According to optB86b-vdW, MgCaSiO4 olivine has an isotropic shear modulus of 56.3 GPa, an isotropic Young's modulus of 144 GPa, an isotropic Poisson's ratio of 0.275, an elastic constant C11 of 149 GPa, an elastic constant C12 of 77.3 GPa and an elastic constant C13 of 59.9 GPa. Experimentally, MgCaSiO4 (Pnma) has a shear modulus of 55.2 GPa (monticellite (olivine), single crystal, 298 K, isotropic average).
According to r²SCAN+rVV10, monoclinic Ca3WO6 (calcium tungsten oxide) in P2_1/c has a cohesive energy of 6.32 eV per atom.
According to PBE+D3, tetragonal URu2Si2 (uranium ruthenium silicide) in I4/mmm (remark: the same as without the splitting, since it is a metal in PBE+D3) has a highest phonon at Γ with LO-TO splitting of 470 cm⁻¹.
According to optB86b-vdW, orthorhombic Ag8SiS6 (remark: it relaxed far from the starting structure) has an energy of formation of -0.21 eV per atom.
According to PBE+D3, CdCl2-type NiI2 has an energy of formation of -0.13 eV per atom. Experiment gives it a formation enthalpy of -23 kcal/mol (CdCl2 type, 298 K).
According to r²SCAN+rVV10, α-Ti in P6_3/mmc has a bulk modulus of 120 GPa. Measurements on it find a bulk modulus of 105.1 GPa (α (hcp)).
At the SCAN level, β-brass (ZnCu) in Pm-3m shows an isotropic shear modulus of 38.8 GPa, an isotropic Young's modulus of 106 GPa, an isotropic Poisson's ratio of 0.371, an elastic constant C11 of 145 GPa, an elastic constant C12 of 133 GPa and an elastic constant C13 of 133 GPa. Measurements on it find a shear modulus of 36.9 GPa (298 K, Hill average of single-crystal elastic constants, ultrasonic), a Poisson's ratio of 0.356 (298 K, adiabatic, Hill average of single-crystal elastic constants, ultrasonic), a C11 of 129.1 GPa (single crystal) and a C12 of 110 GPa (B2, single crystal, 298 K). Measurements on ZnCu (bcc) find a Young's modulus of 98.067 GPa (polycrystal).
According to BLYP, carlinite (Tl2S) has a volume of 71.4 Å³ per atom. In the lab, Tl2S (R3) shows a volume of 28.71 Å³/atom (diffraction).
According to HSEsol, cubic CsPbCl3 in Pm-3m has an elastic constant C33 of 59.1 GPa, an elastic constant C44 of 5.1 GPa and an elastic constant C66 of 5.1 GPa. As measured, it has a C44 of 5.04 GPa (by ultrasound).
At the BEEF-vdW level, TmPO4 in I41/amd (remark: without LO-TO splitting) shows a top optical phonon of 1018 cm⁻¹. Experiment gives it a highest zone-centre phonon of 1065 cm⁻¹ (single crystal, 295 K, polarised Raman scattering).
At the vdW-DF-cx level, barite-type CrBaO4 shows an energy of formation of -2.54 eV per atom. As measured, CrBaO4 (Pnma) has a formation enthalpy of -1446 kJ/mol (298 K).
At the vdW-DF3-opt2 level, tetragonal LaC2 in I4/mmm shows a lattice constant a of 3.913 Å and a lattice constant c of 6.556 Å. Measurements on it find a = 3.94, c = 6.572 Å (body-centred tetragonal).
According to BLYP, B20 FeGe in P213 has a lattice constant a of 4.772 Å. When FeGe (P213) is measured, a = 4.7 Å (B20).
At the PBE0 level, monoclinic Ni3Ta shows a spin moment of Ni of 0.00 μB.
According to OFR2, spinel Cr2HgS4 has a spin moment of Cr of 2.68 μB. As measured, Cr2HgS4 (Fd-3m) has an ordered moment of 2.71 μB (for Cr, 4.2 K).
According to revPBE+D3, FeSi-type OsSi has an energy of formation of -0.51 eV per atom. Experimentally, it has a formation enthalpy of -65.2 kJ/mol (298 K).
At the OFR2 level, spinel Cr2FeS4 in Fd-3m shows a volume of 17.0 Å³ per atom. Measurements on Cr2FeS4 (Fd-3m) find a volume of 17.83 Å³/atom (diffraction).
According to r²SCAN+rVV10, triclinic YbNaP2S6 in P-1 has a spin moment of Yb of 0.69 μB.
According to HSE06+D3, monoclinic TiS3 (titanium sulfide) in P2_1/m has a lattice constant a of 4.865 Å, a lattice constant b of 3.353 Å, a lattice constant c of 8.576 Å and a cell angle β of 97.28 degrees. In experiments on it, a = 4.973, b = 3.405, c = 8.815 Å (powder XRD at room temperature, on the paper's own axes).
At the rVV10 level, tetragonal LaAgSb2 (lanthanum silver antimonide) in P4/nmm shows a volume of 27.6 Å³ per atom.
At the BEEF-vdW level, CsBi3Se5 in Pnma shows a volume of 35.0 Å³ per atom. Measurements on it find a volume of 32.86 Å³/atom (293 K, diffraction).
According to DFT (LDA), Heusler InMnNi2 has a spin moment of Ni of 0.33 μB and a spin moment of Mn of 3.23 μB. Experimentally, InMnNi2 (Fm-3m) has an ordered moment of 0.2 μB (for Ni, 50 K, neutron powder diffraction) and an ordered moment of 3.7 μB (for Mn, 15 K, XMCD).
At the B3LYP level, beta-UO3 shows a theoretical band gap of 3.54 eV. Measurements on it find a band gap of 2.17 eV (experimental value quoted from Idriss).
At the r²SCAN+rVV10 with independent particles and r²SCAN+rVV10's gap, at long wavelengths level, B1 BaSe (on the r2SCAN+rVV10 structure) shows a refractive index of 2.26 and a birefringence of 0.000. As measured, BaSe (Fm-3m) has a refractive index of 2.268 (cubic, at 589 nm, 298 K).